Simulation summary

crystal & symmetry & theory & volume [A^3/atom] & experiment \\
\hline
gamma-cesium lead iodide & - & HSE & 47.5 & volume = 44.39 Å³/atom (293 K, diffraction) \\
monoclinic vanadium dioxide (VO$_{2}$) & C2/m & HSE & 10.3 & VO2 (P21/c): volume = 9.79 Å³/atom (diffraction) \\
rhombohedral HfN$_{4}$Sc$_{4}$ & R$\bar{3}$m & GGA-PBEsol & 12.7 & - \\
hexagonal In$_{2}$IrMg$_{4}$Pd & P$\bar{6}$m2 & MACE-MPA-0 (machine-learned potential) & 20.1 & - \\
hexagonal Au$_{2}$PdZn$_{3}$Zr$_{3}$ & P$\bar{6}$2m & MACE-MPA-0 (machine-learned potential) & 18.1 & - \\
trigonal Al$_{3}$Rh$_{2}$ & P$\bar{3}$m1 & r²SCAN & 15.3 & - \\
ScNiP & Pnma & PET-OMat-S (machine-learned potential) & 14.0 & - \\
monoclinic Cu$_{4}$KNa$_{3}$S$_{4}$ & C2/m & HSE & 19.3 & - \\
orthorhombic AsCaPd & Amm2 & GGA-PBEsol & 20.8 & - \\
hexagonal silver aluminate (AgAlO$_{2}$) & P6$_{3}$/mmc & PET-MAD-S 1.6 (machine-learned potential) & 11.0 & volume = 11.09 Å³/atom (diffraction) \\
tetragonal gallium arsenide (GaAs) & P4$_{2}$/mnm & GFN1-xTB (tight binding) & 25.4 & GaAs (F-43m): volume = 22.59 Å³/atom (diffraction) \\
ZnTiO3 & P-1 & r²SCAN & 14.1 & - \\